Simulation summary

## LuWO4Cl in P-1, #2, V_{Cl} (q = 0), supercell size: 42 atoms
HSE06 results
calculated largest energy gap near the Fermi level: 4.369 eV
calculated energy gap between occupied and unoccupied states: 0.064 eV
total magnetic moment per cell: 1 μB
largest on-site spin moment: 0.204 μB

## bixbyite In2O3 in Ia-3, #206, Bi_{In} (site 1 of 2), 1-in-16 replacement
evGW@r2SCAN results
calculated largest energy gap near the Fermi level: 2.569 eV
calculated energy gap between occupied and unoccupied states: 2.569 eV
observed: undoped In2O3 (Ia-3): band gap = 2.61 eV

## InNbO4 in P2/c, Al substituting for In, 25% Al
PBEsol results
calculated largest energy gap near the Fermi level: 3.273 eV
calculated energy gap between occupied and unoccupied states: 3.273 eV

## In3Al4As7 in Cm, #8, H_{i} (q = 0), supercell size: 42 atoms
AM05 results
calculated largest energy gap near the Fermi level: 0.693 eV
calculated energy gap between occupied and unoccupied states: 0.000 eV

## Cd3Zn3Se5Te in P3m1
HSE06 results
calculated largest energy gap near the Fermi level: 1.383 eV
calculated energy gap between occupied and unoccupied states: 1.383 eV

## KIO3 in R3, #146
HSE06 results
calculated largest energy gap near the Fermi level: 4.172 eV
calculated energy gap between occupied and unoccupied states: 4.172 eV
observed: KIO3 (P1): optical gap = 4.02 eV (single crystal, 298 K, optical absorption edge)

## AgCuF6 in R-3, #148
HSE06 results
calculated largest energy gap near the Fermi level: 2.459 eV
calculated energy gap between occupied and unoccupied states: 2.459 eV
largest on-site spin moment: 1.254 μB

## PbCdSn2Se4 in P-1, #2
PBEsol+U results
calculated largest energy gap near the Fermi level: 0.313 eV
calculated energy gap between occupied and unoccupied states: 0.313 eV

## Lu3Au3Sb4 in I-43d, #220, Hf_{Lu}, 1-in-12 replacement
HSE06 results
calculated largest energy gap near the Fermi level: 0.849 eV
calculated energy gap between occupied and unoccupied states: 0.000 eV

## FrRb3Te2 in P-4m2, neutral Te vacancy, 24-atom cell
HSE06 results
calculated largest energy gap near the Fermi level: 1.388 eV
calculated energy gap between occupied and unoccupied states: 0.772 eV

## Al2TaNbO8 in C2, neutral O vacancy (site 2 of 4), 24-atom cell
LDA results
calculated largest energy gap near the Fermi level: 1.920 eV
calculated energy gap between occupied and unoccupied states: 0.752 eV

## SrCaSSe in R3m, neutral Se vacancy, 28-atom cell
B3PW91 results
calculated largest energy gap near the Fermi level: 2.252 eV
calculated energy gap between occupied and unoccupied states: 1.154 eV

## Ga7AlSe6S2 in P3m1, #156, V_{Se} (q = 0) (site 6 of 6), supercell size: 48 atoms
LDA results
calculated largest energy gap near the Fermi level: 0.710 eV
calculated energy gap between occupied and unoccupied states: 0.710 eV

## Sc5Al3N8 in P2/m
LDA results
calculated largest energy gap near the Fermi level: 0.296 eV
calculated energy gap between occupied and unoccupied states: 0.296 eV

## ZnTe, Zn-site vanadium, V doping level: 25%
mBJ results
calculated largest energy gap near the Fermi level: 1.050 eV
calculated energy gap between occupied and unoccupied states: 0.000 eV
observed: undoped ZnTe (F-43m): band gap = 2.39 eV (2 K)

## BaCu2O4 in I4_1/a, #88, V_{O} (q = 0), supercell size: 28 atoms
HSE06 results
calculated largest energy gap near the Fermi level: 0.626 eV
calculated energy gap between occupied and unoccupied states: 0.626 eV

## InGa2AlAs4 in I-42m, S substituting for As, 1 in 16
r2SCAN results
calculated largest energy gap near the Fermi level: 0.839 eV
calculated energy gap between occupied and unoccupied states: 0.000 eV

## Sn3GeO8 in Immm, #71
TASK results
calculated largest energy gap near the Fermi level: 2.595 eV
calculated energy gap between occupied and unoccupied states: 2.595 eV

## MgHgSe2 in Pmn2_1, #31, O_{i} (q = 0), supercell size: 32 atoms
HSEsol results
calculated largest energy gap near the Fermi level: 1.235 eV
calculated energy gap between occupied and unoccupied states: 1.235 eV

## In2Ga4Te5Se, neutral Se-on-Te antisite (site 5 of 5) in a sheet, 36-atom cell
HSEsol results
calculated largest energy gap near the Fermi level: 2.099 eV
calculated energy gap between occupied and unoccupied states: 2.099 eV

## Hf2TiSiC4 in P3m1, #156, In_{Ti}, 1-in-4 replacement
LDA results
remark: doubtful: the moment doesn't fit the electron count, so bands are partly filled on this k-mesh
calculated largest energy gap near the Fermi level: 0.800 eV
calculated energy gap between occupied and unoccupied states: 0.000 eV

## scheelite-type BaWO4 in I41/a, Cu substituting for W, 12.5% Cu
HSE06 results
remark: doubtful
calculated largest energy gap near the Fermi level: 2.334 eV

## KAg2SbSe4 in I-42m
r2SCAN results
calculated largest energy gap near the Fermi level: 1.006 eV
calculated energy gap between occupied and unoccupied states: 0.280 eV

## Sn2Sb2Se5 in P-3m1, #164, Ge_{Sb}, 1-in-8 replacement
HSE06 results
calculated largest energy gap near the Fermi level: 0.355 eV
calculated energy gap between occupied and unoccupied states: 0.000 eV